Task: estimate the mBJ result for an Al atom occupying a Si lattice site (Al(Si)) (site 2 of 2) in triclinic ordered Sn0.25Ge0.25Si0.5O2 in P1 (substitution level 1/4).
Answer: theoretical largest gap near E_F 2.617 eV and theoretical energy separation between the highest filled and lowest empty states 1.939 eV

Task: estimate the r²SCAN result for a neutral F interstitial defect (F(i)) in trigonal LiIO3 in P3 (30-atom host supercell).
Answer: theoretical largest gap near E_F 3.325 eV and theoretical energy separation between the highest filled and lowest empty states 0.100 eV
Measurements on undoped LiIO3 (P63) find a band gap of 4.37 eV (room-temperature experimental gap).

Task: estimate the HSE result for rhombohedral LaYO3 in R32.
Answer: theoretical largest gap near E_F 5.379 eV and theoretical energy separation between the highest filled and lowest empty states 5.379 eV

Task: estimate the B3LYP result for the neutral Zn vacancy (V(Zn)) (site 2 of 2) in 4H-ZnS (32-atom host supercell) (remark: doubtful: the moment doesn't fit the electron count, so bands are partly filled on this k-mesh).
Answer: theoretical largest gap near E_F 2.502 eV, theoretical energy separation between the highest filled and lowest empty states 0.000 eV, total magnetic moment per cell 1 μB and maximum spin magnetic moment on a single atom 0.246 μB
Experiment gives undoped ZnS (4H, P63mc) a band gap of 3.85 eV.

Task: estimate the HSE result for neutral antisite S on the Sn sublattice (S(Sn)) (next to 3 Se) in rhombohedral ordered Sn0.5Ge0.5S0.25Se0.75 in R3m (32-atom host supercell).
Answer: theoretical largest gap near E_F 0.643 eV and theoretical energy separation between the highest filled and lowest empty states 0.643 eV

Q: What does HSE06@PBE give for rhombohedral KO3Br in R3m?
A: The theoretical largest gap near E_F is 5.022 eV and the theoretical energy separation between the highest filled and lowest empty states is 5.022 eV.

Q: What does r²SCAN give for KAgGeF6 in F-43m?
A: The theoretical largest gap near E_F is 2.740 eV and the theoretical energy separation between the highest filled and lowest empty states is 2.740 eV.

Task: estimate the mBJ result for a neutral O vacancy (next to 1 Cd and 3 Zn) in CdZn2O3 in P63mc (36-atom cell).
Answer: theoretical largest gap near E_F 1.593 eV and theoretical energy separation between the highest filled and lowest empty states 1.593 eV